HSEsol gives SbO₅As [P2₁2₁2₁, orthorhombic] a theoretical least direct gap of 4.17 eV, a density of 4.68 g/cm³ and an energy above competing phases of -74 meV/atom. HSE gives Zn2HfO4 [C2/m] a theoretical least direct gap of 4.56 eV and a theoretical band gap with spin-orbit coupling of 4.55 eV. HSE predicts that ZrHf₂N₄ [Pnma, orthorhombic] has a theoretical least direct gap of 2.01 eV, a density of 9.83 g/cm³ and an energy above competing phases of -5 meV/atom. HSE06+D3 predicts that In₂SbAs [I4̄2d, tetragonal] has a theoretical least direct gap of 0.54 eV, a density of 5.86 g/cm³ and an energy above competing phases of 11 meV/atom. When InAs0.50Sb0.50 (alloy, zinc blende, F-43m) is measured, the band gap is 0.11 eV (film, 5 K, magneto-infrared transmission). HSE predicts that double perovskite BiLuSr₂O₆ has a theoretical least direct gap of 3.90 eV and a theoretical band gap with spin-orbit coupling of 3.59 eV. HSE gives Nb₂Mg₄O₉ [P3̄c1, trigonal] a theoretical least direct gap of 5.27 eV. HSE gives Ga₂Mg₃Se₆ [C2, monoclinic] a theoretical least direct gap of 2.51 eV, a theoretical band gap with spin-orbit coupling of 2.44 eV, a density of 3.97 g/cm³ and an energy above competing phases of 28 meV/atom. HSE gives ZnBe2Te3 [Cc] a theoretical least direct gap of 3.11 eV. r2SCANh predicts that Mg₃Cs₂Te₄ [Ibam, orthorhombic] has a theoretical least direct gap of 3.61 eV, a theoretical band gap with spin-orbit coupling of 3.46 eV, a density of 4.08 g/cm³ and an energy above competing phases of -46 meV/atom. HSE predicts that rock-salt YN [Fm-3m] has a theoretical least direct gap of 1.56 eV and a theoretical band gap with spin-orbit coupling of 1.07 eV. In the lab, YN (Fm-3m) shows a smallest direct gap of 1.45 eV (powder, optical absorption edge) and a band gap of 1.5 eV. r2SCANh predicts that chalcopyrite copper aluminium disulphide [I4̄2d, tetragonal] has a theoretical least direct gap of 3.00 eV, a density of 3.49 g/cm³ and an energy above competing phases of -92 meV/atom. In the lab, it shows a band gap of 3.5 eV (chalcopyrite, direct) and a density of 3.47 g/cm³ (chalcopyrite). HSE predicts that Na₂SiSe₃ [Cmc2₁, orthorhombic] has a theoretical least direct gap of 3.37 eV. HSE predicts that Cd₃MgS₄ [I4̄2m, tetragonal] has a theoretical least direct gap of 2.70 eV. r2SCAN+U gives Cr₂AgYO₈ [I4̄m2, tetragonal] a theoretical least direct gap of 1.29 eV and a theoretical band gap with spin-orbit coupling of 1.25 eV. HSE gives ZnGaPS [R3m] a theoretical least direct gap of 2.79 eV. HSE predicts that AlYTeO₆ [P312, trigonal] has a theoretical least direct gap of 5.78 eV and a theoretical band gap with spin-orbit coupling of 5.50 eV.